Calculated properties

trigonal F6InNaSn (P312) by LDA (remark: doubtful: it relaxed to a cell whose proportions differ from the given one's by over 8%) -> volume per atom 15.7 A^3/atom
monoclinic ordered In0.5Ga0.25Al0.25P (Cm) by LDA -> volume per atom 22.3 A^3/atom
hexagonal diamond Si, +0.75% (0001) biaxial strain by r²SCAN -> volume per atom 20.4 A^3/atom; vs measured: unstrained Si (Fd-3m): volume = 20.02 Å³/atom (300 K, diffraction)
monoclinic GeTi (P2_1/m) by HSE12s -> volume per atom 15.7 A^3/atom
beta-Ag2CdI4 (I-42m), +2.4% (100) biaxial strain by HISS -> volume per atom 40.0 A^3/atom
tetragonal La4Zn (I4/mmm) by HSE -> volume per atom 34.1 A^3/atom
rutile-type O2Ru, +2% (110) biaxial strain by MACE-MPA-0 (machine-learned potential) -> volume per atom 11.2 A^3/atom; vs measured: unstrained O2Ru (P42/mnm): volume = 10.46 Å³/atom (diffraction)
Mg2AgGaTe4 (I-42m) by LDA -> volume per atom 30.6 A^3/atom
monoclinic Ba2Li2S5Zr (C2/m), +0.5% (001) biaxial strain by r²SCAN -> volume per atom 23.6 A^3/atom
tetragonal AsCsZn (P4/nmm) by r²SCAN -> volume per atom 28.7 A^3/atom
tetragonal PdPt6Ti (P4/mmm), 5 GPa by r²SCAN -> volume per atom 14.8 A^3/atom
tetragonal Ni8Pd (I4/mmm) by HISS -> volume per atom 12.5 A^3/atom
tetragonal Ru3Si2Ta (P4/mmm) by OFR2 -> volume per atom 13.4 A^3/atom
CdSc2O4 (P-42m) by GGA-PBEsol -> volume per atom 16.4 A^3/atom
tetragonal In3SbSe2 (I4/mmm), uniaxial strain ∥ [110]: +2.4% by GGA-PBEsol -> volume per atom 25.8 A^3/atom
hexagonal CSbTa2 (P6_3/mmc) by optB88-vdW -> volume per atom 16.1 A^3/atom
tetragonal Au2B2Ba (I4/mmm) by r²SCAN -> volume per atom 19.7 A^3/atom
Pb2HgZn3Te6 (P3m1) by MACE-MPA-0 (machine-learned potential) -> volume per atom 36.2 A^3/atom
cubic PdPtSi (F-43m) by r²SCAN -> volume per atom 15.3 A^3/atom
cubic GaGeRh2 (Fm-3m) by revTPSS -> volume per atom 13.7 A^3/atom
rhombohedral ordered Sn0.875Si0.125 (R3m), +0.75% (11-20) biaxial strain by GGA-PBEsol -> volume per atom 33.2 A^3/atom
hexagonal BaCu3Pd2 (P6/mmm) by r2SCAN+SOC -> volume per atom 17.7 A^3/atom
tetragonal Ni3Zr5 (P4/mmm) by EAM (force field) -> volume per atom 17.5 A^3/atom
monoclinic ordered Cs1.5Rb0.5TlInTe2 (Pm) by LDA -> volume per atom 40.7 A^3/atom